{"formula": "zinc-blende ZnSe", "sg": "F-43m", "xc": "r2SCAN", "K0 [GPa]": 65, "measured": "bulk modulus 62.4 GPa"}
{"formula": "Au8Ir", "sg": "I4/mmm", "xc": "r2SCAN", "K0 [GPa]": 170}
{"formula": "FeV3", "sg": "Fm-3m", "xc": "r2SCAN", "K0 [GPa]": 131}
{"formula": "Ni7O24P6Tl4", "sg": "Cm", "xc": "r²SCAN+U+rVV10", "K0 [GPa]": 106}
{"formula": "Ga2O4V", "sg": "Imma", "xc": "r²SCAN+U+rVV10", "K0 [GPa]": 204}
{"formula": "H6Mg2Sr", "sg": "P4/mmm", "xc": "r²SCAN+rVV10", "K0 [GPa]": 45}
{"formula": "Ni4Ta2O9", "sg": "P-3c1", "xc": "r2SCAN", "K0 [GPa]": 195}
{"formula": "cubic double perovskite BiF6NaRb2", "xc": "r2SCAN", "K0 [GPa]": 39}